Compound & Symmetry & System & Theory & Remark & Result & measured \\
\hline
In5GaPSb5 & Cm & - & r²SCAN & - & a-axis length 14.93 Å; unit-cell parameter b 4.508 Å; c 12.79 Å & - \\
Sc$_{6}$Te$_{3}$SeS$_{2}$ & C2/m & Cl at the S position (Cl$_{\mathrm{S}}$), 25% Cl doping & r²SCAN & - & a-axis length 6.848 Å; unit-cell parameter b 11.86 Å; c 6.912 Å; average nearest-neighbor distance at the 6-coordinate dopant site 2.840 Å; relative change in volume per atom 1.302 % & - \\
Sn$_{6}$SiO$_{8}$ & I$\bar{4}$m2 & Cd at the Sn position (Cd$_{\mathrm{Sn}}$), 1 out of 12 & HSE & - & a-axis length 7.427 Å; c 9.822 Å; average nearest-neighbor distance at the 2-coordinate dopant site 2.175 Å; relative change in volume per atom -3.087 % & - \\
orthorhombic GeS & Pnma & - & r²SCAN+rVV10 & - & a-axis length 10.60 Å; unit-cell parameter b 3.607 Å; c 4.426 Å & a = 10.47, b = 3.64, c = 4.3 Å (295 K, on the paper's own axes) \\
Bi$_{2}$CuKS$_{4}$ & P2$_{1}$ & Ag at the Cu position (Ag$_{\mathrm{Cu}}$), 1 out of 4 & r²SCAN & - & a-axis length 4.051 Å; unit-cell parameter b 14.51 Å; c 7.203 Å; average nearest-neighbor distance at the 4-coordinate dopant site 2.585 Å; relative change in volume per atom 2.064 % & - \\
Ba2SrAu & P4/mmm & Cs substituting for Ba, 1 in 16 & r²SCAN & - & a-axis length 4.101 Å; c 10.95 Å; average nearest-neighbor distance at the 5-coordinate dopant site 3.760 Å; relative change in volume per atom 1.029 % & - \\
B20 NiSi & P213 & Co substituting for Ni, 12.5% Co & r²SCAN & - & a-axis length 4.448 Å; average nearest-neighbor distance at the 7-coordinate dopant site 2.354 Å; relative change in volume per atom -1.140 % & - \\
Ge$_{8}$S$_{3}$Se$_{4}$Te & Pm & Sn at the Ge position (Sn$_{\mathrm{Ge}}$) (site 5 of 8), 1 out of 16 & r²SCAN+rVV10 & - & a-axis length 9.038 Å; unit-cell parameter b 3.794 Å; c 11.02 Å; average nearest-neighbor distance at the 3-coordinate dopant site 2.644 Å; relative change in volume per atom 0.953 % & - \\
scheelite-type CaMoO4 & I41/a & Lu substituting for Mo, 25% Lu & HSE & - & a-axis length 5.351 Å; c 11.45 Å; average nearest-neighbor distance at the 4-coordinate dopant site 2.118 Å; relative change in volume per atom 4.141 % & - \\
Bi$_{2}$FeZr$_{6}$ & P31m & Sb at the Bi position (Sb$_{\mathrm{Bi}}$), 1 out of 6 & r²SCAN & doubtful: a reported test of magnetic order or of stability may not show what is said of it & a-axis length 7.885 Å; c 3.676 Å; average nearest-neighbor distance at the 9-coordinate dopant site 3.016 Å; relative change in volume per atom -0.369 % & - \\
Si7C5Ge2 & I-4m2 & Bi substituting for Si (site 4 of 4), 7.14% Bi & r²SCAN & - & a-axis length 3.326 Å; c 33.97 Å; average nearest-neighbor distance at the 4-coordinate dopant site 2.324 Å; relative change in volume per atom 5.611 % & - \\
SmNi2Ge2 & I4/mmm & Ga substituting for Ge, 1 in 10 & GGA-PBEsol & - & a-axis length 4.054 Å; c 9.921 Å; average nearest-neighbor distance at the 5-coordinate dopant site 2.421 Å; relative change in volume per atom 0.258 % & - \\
ilmenite-type NbLiO$_{3}$ & - & - & GGA-PBEsol & - & a-axis length 5.193 Å; c 14.16 Å & a = 5.212, c = 14.356 Å (powder, Powder X-ray Rietveld refinement) \\
MoTi$_{2}$Zr & P4/mmm & - & r²SCAN & - & a-axis length 3.235 Å; c 6.910 Å & - \\
Al$_{2}$Mo$_{5}$Ti & P$\bar{4}$m2 & Si at the Al position (Si$_{\mathrm{Al}}$), 1 out of 8 & r²SCAN & - & a-axis length 4.967 Å; c 4.916 Å; average nearest-neighbor distance at the 12-coordinate dopant site 2.747 Å; relative change in volume per atom -0.588 % & - \\
MoCaSr$_{2}$O$_{6}$ & P2$_{1}$/c & K at the Sr position (K$_{\mathrm{Sr}}$), 1 out of 8 & r²SCAN & - & a-axis length 5.796 Å; unit-cell parameter b 5.871 Å; c 9.990 Å; average nearest-neighbor distance at the 8-coordinate dopant site 2.864 Å; relative change in volume per atom 0.823 % & - \\
TiHf2NbTe8 & P1 & Se substituting for Te (site 8 of 8), 1 in 16 & r²SCAN+D3(BJ) & - & a-axis length 3.822 Å; unit-cell parameter b 6.637 Å; c 13.94 Å; average nearest-neighbor distance at the 3-coordinate dopant site 2.640 Å; relative change in volume per atom -1.041 % & - \\
YBa$_{2}$B$_{2}$O$_{6}$Cl & P2$_{1}$/m & - & r²SCAN & - & a-axis length 6.435 Å; unit-cell parameter b 5.308 Å; c 11.31 Å & - \\
Al$_{6}$C$_{3}$N$_{2}$ & R$\bar{3}$m & Te at the N position (Te$_{\mathrm{N}}$), 1 out of 8 & r²SCAN & - & a-axis length 3.314 Å; c 40.93 Å; relative change in volume per atom 5.333 % & - \\
V$_{6}$HfGe$_{6}$ & P6/mmm & - & r²SCAN & - & a-axis length 5.144 Å; c 8.399 Å; theoretical density 7.937 g/cm3; avg. NN distance r$_{NN}$ 2.605 Å; minimum nearest-neighbour distance 2.561 Å & - \\
RhMgRbCl$_{6}$ & P312 & - & HSE & - & a-axis length 6.313 Å; c 7.451 Å & - \\
AlNiIrZr & F$\bar{4}$3m & Cd at the Al position (Cd$_{\mathrm{Al}}$), 1 out of 8 & r²SCAN & - & a-axis length 6.250 Å; average nearest-neighbor distance at the 8-coordinate dopant site 2.809 Å; relative change in volume per atom 0.956 % & - \\
Ga$_{4}$PdPt$_{3}$Ba$_{2}$ & C222 & Ge at the Ga position (Ge$_{\mathrm{Ga}}$) (site 3 of 3), 1 out of 12 & GGA-PBEsol & - & a-axis length 6.272 Å; unit-cell parameter b 6.369 Å; c 10.23 Å; average nearest-neighbor distance at the 5-coordinate dopant site 2.532 Å; relative change in volume per atom -0.022 % & - \\
Sr3Cu9Al2 & C2/m & Zn substituting for Cu (4-fold site), 1 in 18 & r²SCAN & - & a-axis length 10.90 Å; unit-cell parameter b 12.47 Å; c 4.191 Å; average nearest-neighbor distance at the 4-coordinate dopant site 2.537 Å; relative change in volume per atom 0.649 % & - \\